First-principles data

- MgZnO2 (space group Pm), N substituting for O (site 6 of 8), 12.5% N: PBE a-axis lattice constant 5.725 Å, lattice parameter b 3.287 Å, lattice constant c 10.59 Å, avg. dopant–NN distance (4 neighbors) 2.035 Å, per-atom volume change ΔV/V0 1.355 %
- ordered Ta0.375Nb0.625N (space group No. 6), Pb dopant on a Nb site (Pb_Nb) (site 5 of 5), 20% Pb-doped: r2SCAN DOS near EF (about ±0.4 eV) 0.247 states/eV per atom
- In2Ga2AlAs4P (space group No. 8): PBEsol directional harmonic mean hole mass ⟨1/mh*⟩⁻¹ 0.087 m0, ΔE_mix vs. Cm In2Ga2AlP5 and Cm In2Ga2AlAs5 7.249 meV per atom
- ordered Sn0.2Si0.8C (space group No. 82), neutral C-on-Si antisite (C_Si), supercell of 30 atoms: LDA theoretical largest energy gap near the Fermi level 1.564 eV, theoretical energy of the lowest unoccupied state relative to the highest occupied state 1.564 eV
- HfSn3S8 (space group No. 12), 2D slab, 2-layer: rev-vdW-DF2 theoretical Eg (direct) 1.240 eV
- Ta2TiC3 (space group P-3m1), (10-10) surface, 5.4 Å film: PBE DOS near EF (about ±0.2 eV) 0.624 states/eV per atom
- Cs2SnBrI5 (space group No. 107), neutral I vacancy (V_I) (site 2 of 2), supercell of 36 atoms: HSE06 theoretical largest energy gap near the Fermi level 1.718 eV, theoretical energy of the lowest unoccupied state relative to the highest occupied state 0.000 eV, net spin magnetic moment per cell 1 μ_B, highest spin magnetic moment among all atomic sites 0.098 μ_B [experiment: Cs2SnBrI5 (alloy, Fm-3m): band gap 1.38 eV (film, optical absorption edge)]
- SnGeSi (space group No. 5): PBEsol average volume per atom 25.2 Å^3/atom
- TeSe7 (space group No. 221): LDA DOS near EF (about ±0.4 eV) 0.525 states/eV per atom
- Sc2AlInN4 (space group No. 8): PBE directional harmonic mean hole mass ⟨1/mh*⟩⁻¹ 0.504 m0, shear modulus (VRH average) 122.1 GPa, modulus of elasticity (Hill average) 302.6 GPa, highest Γ-point phonon frequency of the simulation cell 630.5 1/cm, ΔE_mix vs. C2/m Sc3InN4 and C2/m Al3InN4 42.74 meV per atom, Poisson's ratio (Voigt–Reuss–Hill average) 0.239
- RhCu2Al2 (space group R3m), Si substituting for Al (next to 6 Al, 3 Cu and 3 Rh), 12.5% Si: r2SCAN DOS near EF (about ±0.4 eV) 0.442 states/eV per atom
- InGaAlAs3 (space group Imm2), (010) surface, 8.3 Å film: PBE0@PBE E_vac − E_CBM 3.37 eV
- C40 tungsten silicide, Ga dopant on a Si site (Ga_Si), 1/18 substitution: PET-OMat-S (machine-learned potential) substitution energy 0.27 eV
- reidite (ZrSiO4) (space group I41/a), (001) surface, 10.5 Å film: HSE06@PBE E_vac − E_CBM 2.44 eV
- Co3Ni2Si10 (space group No. 12): MACE-MPA-0 (machine-learned potential) heat of formation -0.46 eV atom⁻¹
- CoAg2Cu (space group No. 12), (010) slab, thickness t = 4.0 Å: PBEsol (remark: doubtful) net magnetic moment μ 0.40 μ_B/atom
- ordered Ba0.25Sr0.75 (space group No. 225), neutral Ba self-interstitial (Ba_i), 32-atom simulation cell, Ba-rich chemical potentials: r2SCAN defect formation energy 1.32 eV
- Ga6P2NAs3 (space group No. 157): PBE+D3 average volume per atom 20.2 Å^3/atom
- ordered Ta0.2Nb0.8N (space group No. 187), C dopant on a N site (C_N) (site 3 of 3), 20% C-doped: r2SCAN+SOC DOS near EF (about ±0.4 eV) 0.305 states/eV per atom
- La2AlGaO6 (space group No. 12): PBE+D3 average volume per atom 11.5 Å^3/atom
- SnGeSi10 (space group No. 6): revPBE (remark: doubtful: it includes the strain energy of another functional's geometry) ΔE_mix vs. P2/m GeSi5 and P2/m SnSi5 -0.402 meV per atom
- Sn2PbSi3Ge6 (space group No. 8): PET-OMAD-S (machine-learned potential) shear modulus (VRH average) 28.13 GPa, modulus of elasticity (Hill average) 72.66 GPa, highest Γ-point phonon frequency of the simulation cell 370.7 1/cm, ΔE_mix vs. Cm SnSiGe2 and Cm PbSiGe2 3.407 meV per atom
- 1T-SnSe2 (space group P-3m1), sheet, 5 layers: PBE+D3(BJ) average nearest-neighbor distance ⟨dNN⟩ 2.730 Å, geometric thickness (center to center of the outermost atoms) 27.24 Å, avg. interlayer spacing 6.014 Å
- Ge3N4 (space group I-43d), neutral N vacancy, 28-atom cell, Ge-rich: MACE-MPA-0 (machine-learned potential) defect formation energy 1.57 eV
- HfTiV2O8 (space group No. 1): r2SCAN mean nearest-neighbour (NN) distance of titanium for a coordination number of 7 2.130 Å
- alpha-cristobalite-like CO2 (space group P41212), (001) surface, 8.5 Å film: MACE-MPA-0 (machine-learned potential) surface formation energy -0.42 J/m2
- MgSnS2 (space group P4/mmm): PBE DOS near EF (about ±0.2 eV) 0.056 states/eV per atom
- Cd4Se2STe (space group No. 25): PBE B0 44 GPa
- GaAlO3 (space group No. 161), (11-20) slab, thickness t = 4.9 Å: SevenNet-l3i5 (machine-learned potential) surface formation energy 1.44 J/m2
- 1T-TiSe2 (space group P-3m1), sheet, 5 layers: optB88-vdW (remark: doubtful) WF 5.59 eV
- ordered Sn1.5Ge1.5P4 (space group No. 174): r2SCAN average volume per atom 26.4 Å^3/atom
- MgZnSi2N4 (space group No. 7), neutral Si vacancy (V_Si) (site 1 of 2), supercell of 32 atoms: PBEsol mean outward relaxation of the nearest neighbours around the defect 0.251 Å, maximum host-atom displacement 0.290 Å